* CaLi4N2 (I41/amd, No. 141): r2SCAN, without spin-orbit coupling, averaged at 300 K mean hole mass 3.37 mₑ
* YSc2Se3Cl3 (Pmmn): r2SCAN+rVV10, averaged at 300 K mean hole mass 0.64 mₑ
* Mg2AsI (R-3m): r2SCAN, averaged at 300 K mean hole mass 1.319 mₑ
* Fe2Se3 (Imm2): r2SCAN, averaged at 300 K mean hole mass 1.03 mₑ
* NbS2I2 (P-1): r2SCAN+rVV10, averaged at 300 K mean hole mass 2.16 mₑ
* CuHf2Se4Br (P-3m1): a calculation of effective masses (r2SCAN on HSE06+D3's structure, without spin-orbit coupling) mean hole mass 4.73 mₑ, density-of-states mass of the electrons 2.15 mₑ, electron mass in the lightest direction 0.40 mₑ, electrons' distance to the next band at their edge 0.05 eV, density-of-states mass of the holes 6.25 mₑ, hole mass in the lightest direction 3.77 mₑ
* AgKSe (P4/nmm, No. 129): r2SCAN+rVV10, averaged at 300 K mean hole mass 0.89 mₑ
* PdSBr2 (P-1): a calculation of effective masses (r2SCAN on HSE06+D3's structure, without spin-orbit coupling) mean hole mass 1.37 mₑ, density-of-states mass of the electrons 3.63 mₑ, electron mass in the lightest direction 0.51 mₑ, electron mass in the heaviest direction 8.15 mₑ, electrons' distance to the next band at their edge 0.24 eV, density-of-states mass of the holes 2.94 mₑ
* LaFeN2 (P3121): r2SCAN, averaged at 300 K mean hole mass 4.42 mₑ
* beta-copper tetraiodomercurate: r2SCAN+rVV10, averaged at 300 K mean hole mass 1.06 mₑ
* CuLi4Cl5 (P63mc, No. 186): r2SCAN+rVV10, averaged at 300 K mean hole mass 2.48 mₑ
* AlCuSi2As4 (Pc, No. 7): r2SCAN, averaged at 300 K mean hole mass 0.27 mₑ
* GaSe (P-6m2): r2SCAN+D4, averaged at 300 K mean hole mass 0.40 mₑ; vs experimental value: hole mass 1.1 m_e (epsilon (AB stacking), in the basal plane, 85 K, ARPES)
* NbSe2Cl2 (C2/m, No. 12): r2SCAN, averaged at 300 K mean hole mass 1.70 mₑ
* La2CaO3Te (C2/m, No. 12): r2SCAN, averaged at 300 K mean hole mass 0.56 mₑ
* HgAl2O4 (Fd-3m): r2SCAN+rVV10, averaged at 300 K mean hole mass 1.15 mₑ
* CaLi2S2 (P-3m1, No. 164): r2SCAN+rVV10, averaged at 300 K mean hole mass 1.04 mₑ
* zinc-blende GeSi (F-43m): r2SCAN+rVV10, averaged at 300 K mean hole mass 0.25 mₑ
* GaTeI (P21/c): r2SCAN+D4, averaged at 300 K mean hole mass 1.49 mₑ
* Bi3SbBrCl3 (C2/m, No. 12): r2SCAN+rVV10, averaged at 300 K mean hole mass 0.72 mₑ
* Tl2SrHfS4 (C2/c): r2SCAN+rVV10, averaged at 300 K mean hole mass 0.35 mₑ
* GaLiAs2O7 (C2, No. 5): a calculation of effective masses (r2SCAN on HSE06's structure, without spin-orbit coupling) mean hole mass 3.93 mₑ, density-of-states mass of the electrons 0.39 mₑ, electron mass in the lightest direction 0.36 mₑ, electron mass in the heaviest direction 0.42 mₑ, electrons' distance to the next band at their edge 3.84 eV, density-of-states mass of the holes 5.30 mₑ
* perovskite barium zirconium trisulfide (Pnma, No. 62): r2SCAN+rVV10, averaged at 300 K mean hole mass 1.69 mₑ
* PbBi2Ta2O9 (I4/mmm): r2SCAN, averaged at 300 K mean hole mass 0.88 mₑ